[BEEF-vdW] ScNb3 in P63/mmc, no. 194: V/N = 19.7 Å^3/atom
[DFT (r2SCAN)] CaSc2TiO6 in R3, no. 146: minimum optical phonon frequency ω_min at the Γ point (imaginary modes negative) = 166.1 1/cm, relative permittivity ε_r (electronic contribution, averaged over directions) = 4.494, long-wavelength index of refraction (isotropic average) = 2.120, birefringence (n_e − n_o) = -0.075
[PBEsol+D3(BJ)] BaLi3 in Pmmm, no. 47, cell parameters taken from BaMg3 (remark: doubtful): density of states N(E) averaged over approximately E_F ± 0.2 eV = 0.775 states/eV per atom, average electron speed at the Fermi level = 3.810 10⁵ m/s
[DFT-PBEsol] VRhSb in F-43m, no. 216, at 2.5 GPa: density of states N(E) averaged over approximately E_F ± 0.2 eV = 0.888 states/eV per atom, average electron speed at the Fermi level = 1.715 10⁵ m/s, degree of spin polarisation around E_F = 99.36 %, largest single-site spin moment (m_max) = 1.088 Bohr magnetons
[rMS-RPBEl] ordered ZrTaSi0.25Ge0.75 in Amm2, no. 38 (remark: doubtful: it includes the strain energy of another functional's geometry): heat of formation = -0.70 eV per atom
[r2SCAN+D3(BJ)] SnCl3 in C2/m, no. 12, at 4 GPa (remark: doubtful: the cell's symmetry or starting geometry may have kept it from a lower structure): unit-cell parameter a = 6.223 Å, lattice parameter b = 10.38 Å, unit-cell edge length c = 6.229 Å
[PBEsol+D3] CaGeF6 in R-3m, no. 166: reciprocal of the direction-averaged inverse hole effective mass = 2.598 m₀, ΔE relative to R-3 = 33.55 meV/atom
[DFT (r2SCAN)] LaCu2Ge2 in I4/mmm, no. 139: V/N = 18.1 Å^3/atom
[DFT-PBEsol] monoclinic LaNbO4, +1.2% isotropic strain within the (001) plane: minimum optical phonon frequency ω_min at the Γ point (imaginary modes negative) = 94.73 1/cm, relative permittivity ε_r (electronic contribution, averaged over directions) = 4.852, long-wavelength index of refraction (isotropic average) = 2.203; vs experiment: unstrained LaNbO4 (C2/c): refractive index = 2.105 (at 589 nm, middle principal value)
[DFT (r2SCAN)] Li2AuGe in F-43m, no. 216: λ_ep = 0.520, 300 K electron mean free path = 8.723 nm
[GW (G0W0@HSE06)] AlGa2P2Sb in Cm, +2% biaxial strain in the (100) plane, other dimensions held: theoretical lowest direct band-gap energy E_dir = 1.806 eV
[DFT (r2SCAN)] TiCoAl5 in P4/mmm, no. 123 (remark: without LO-TO splitting): highest-frequency Γ mode without LO–TO splitting = 393 1/cm
[DFT (r2SCAN)] Cs2WO2S2 in C2/c, -2.25% biaxial strain in the (001) plane (remark: doubtful: two programs disagree under PBEsol): unit-cell edge length c = 10.13 Å
[hybrid DFT (HSE06)] KInS in Cmcm: V/N = 30.1 Å^3/atom
[PBE0] ordered Ga0.75Al1.25AsBi in R3m, no. 160, cell parameters taken from Ga3Al5As4Sb4 (remark: doubtful: the k-mesh, or the interpolation on it, may be too coarse): theoretical band gap E_g = 0.19 eV
[AM05] Cu2Sb-type MnAlGe in P4/nmm, no. 129, uniaxially strained by +2% along [001], zero transverse strain: density of states N(E) averaged over approximately E_F ± 0.2 eV = 0.419 states/eV per atom, degree of spin polarisation around E_F = 14.98 %, largest single-site spin moment (m_max) = 2.229 Bohr magnetons; vs experiment: unstrained MnAlGe (P4/nmm): ordered moment = 1.4 μB (powder, for Mn, neutron diffraction)
[vdW-DF3-opt2] CuGe2As3 in Cc, no. 9 (remark: doubtful: it includes the strain energy of another functional's geometry): heat of formation = 0.00 eV per atom
[DFT (r2SCAN)] IrPt in R-3m, no. 166 (remark: without LO-TO splitting): highest-frequency Γ mode without LO–TO splitting = 203 1/cm
[DFT (r2SCAN)] Mg4SnSe2Te3 in R3m, no. 160, -2% isotropic strain within the (0001) plane: unit-cell parameter a = 4.046 Å, unit-cell edge length c = 51.98 Å, mass density = 5.115 g cm⁻³, mean nearest-neighbor separation = 2.878 Å, minimum first-shell distance around Te = 2.912 Å, longest Te–neighbour distance in the first coordination sphere = 3.126 Å
[hybrid DFT (HSE06)] ordered NaMgSb0.5As0.5 in P4mm, no. 99, superlattice period 1 + 1: arithmetic mean of the Voigt and Reuss shear moduli = 19.44 GPa, modulus of elasticity (Hill average) = 48.69 GPa, maximum zone-centre phonon frequency ω_max of the modelled cell = 299.5 1/cm, VRH Poisson's ratio = 0.252, longitudinal wave velocity of the polycrystalline aggregate = 4.271 km/s, isotropic aggregate V_S = 2.459 km/s
[DFT-PBEsol] NaBC in P63/mmc, no. 194: minimum optical phonon frequency ω_min at the Γ point (imaginary modes negative) = 155.1 1/cm
[r2SCAN+D3(BJ)] ZnHfN2 in I-42d, no. 122, +0.8% isotropic strain within the (001) plane: low-frequency dielectric constant = 11.3
[rev-vdW-DF2] FrK3I4 in Cmmm: minimum optical phonon frequency ω_min at the Γ point (imaginary modes negative) = 23.18 1/cm
[hybrid DFT (HSE06)] Hf3VSi2 in Cmmm: theoretical band gap E_g = 0.00 eV
[rev-vdW-DF2] AuAlS2 in Pccm, no. 49: electron effective mass m* = 0.35 m₀
[DFT-PBEsol] ordered Cd0.4Zn0.6S0.6Se0.4 in Imm2, no. 44: minimum optical phonon frequency ω_min at the Γ point (imaginary modes negative) = 42.56 1/cm
[PET-OMat-S (machine-learned potential)] Lu3MoO6 in R-3: arithmetic mean of the Voigt and Reuss shear moduli = 66.87 GPa, modulus of elasticity (Hill average) = 175.8 GPa, C11 = 258.7 GPa, C12 = 101.3 GPa, C13 = 122.4 GPa, C33 = 213.3 GPa
[optB88-vdW] ScRhAu2 in P4/mmm: V/N = 16.9 Å^3/atom
[PBEsol+D3] ordered ZnS0.75Te0.25 in P-4m2, no. 115: heat of formation = -0.65 eV per atom
[DFT (r2SCAN)] chalcostibite CuSbS2, -1.2% isotropic strain within the (100) plane: V/N = 20.6 Å^3/atom; vs experiment: unstrained CuSbS2 (Pnma): volume = 20.70 Å³/atom (diffraction)
[evGW0@r2SCAN] NaLiSrSiO4 in I-4, no. 82, -2% isotropic strain within the (001) plane: theoretical lowest direct band-gap energy E_dir = 8.001 eV
[DFT (r2SCAN)] HfTi2Rh3Ni2B in Amm2: density of states N(E) averaged over approximately E_F ± 0.4 eV = 0.428 states/eV per atom, maximum zone-centre phonon frequency ω_max of the modelled cell = 524.0 1/cm, energy relative to the composition-weighted average of Hf3Rh3Ni2B and Ti3Rh3Ni2B in their P-62m forms = 14.70 meV/atom